1. Ca16MnV15O48 (P-1): r2SCAN+U V/N 10.7 Å³/atom
2. Hf2S (P63/mmc): r2SCAN meta-GGA V/N 19.3 Å³/atom
3. La2YO3 (C2/m): r2SCAN+rVV10 V/N 16.0 Å³/atom
4. Cu2GeSeS2 (Cmc21): r2SCAN meta-GGA V/N 19.3 Å³/atom
5. NaPd3O4 (Pm-3n): r2SCAN meta-GGA V/N 11.4 Å³/atom
6. TlAsO3 (R-3): rev-vdW-DF2 V/N 16.6 Å³/atom
7. LiPbF3 (R3c): r2SCAN meta-GGA V/N 12.3 Å³/atom
8. Hg3Cd2 (Fdd2): r2SCAN+rVV10 V/N 23.9 Å³/atom
9. Mg2InSbO6 (R3): r2SCAN meta-GGA V/N 11.2 Å³/atom
10. KLi3SiO4 (I4/m): r2SCAN meta-GGA V/N 10.8 Å³/atom
11. orthorhombic ErCrO3: r2SCAN meta-GGA V/N 10.7 Å³/atom [observed: volume = 10.83 Å³/atom (diffraction)]
12. chalcopyrite AgInSe2 (I-42d): r2SCAN+rVV10 V/N 27.6 Å³/atom [observed: volume = 27.27 Å³/atom (diffraction)]
13. CuPt-ordered Ga0.5Al0.5As (R3m): r2SCAN meta-GGA V/N 22.8 Å³/atom
14. Sc3TiO6 (Ia-3): r2SCAN+rVV10 V/N 11.6 Å³/atom
15. La2Mn3CuGe4 (P-4m2): r2SCAN meta-GGA V/N 19.4 Å³/atom
16. BaCu (P63/mmc): vdW-DF3-opt2 V/N 34.1 Å³/atom
17. MnCo4Ge6 (P-3m1), treated as non-magnetic: r2SCAN meta-GGA V/N 12.7 Å³/atom
18. rutile WO2 (P42/mnm): r2SCAN meta-GGA V/N 11.0 Å³/atom [observed: WO2 (P21/c): volume = 11.09 Å³/atom (diffraction)]
19. Cs7CaPd4I24 (Cm): HSEsol V/N 39.6 Å³/atom
20. SrLaTa2O3N3 (Pc): r2SCAN+rVV10 V/N 13.1 Å³/atom
21. Ag2ZrTeO6 (R-3): r2SCAN meta-GGA V/N 12.3 Å³/atom
22. Pt12Si5 (I4/m): r2SCAN meta-GGA V/N 14.8 Å³/atom
23. ScTi3N4 (Cmmm): DFT-LDA V/N 9.4 Å³/atom
24. HgCd2Te2S (Imm2): r2SCAN+rVV10 V/N 31.3 Å³/atom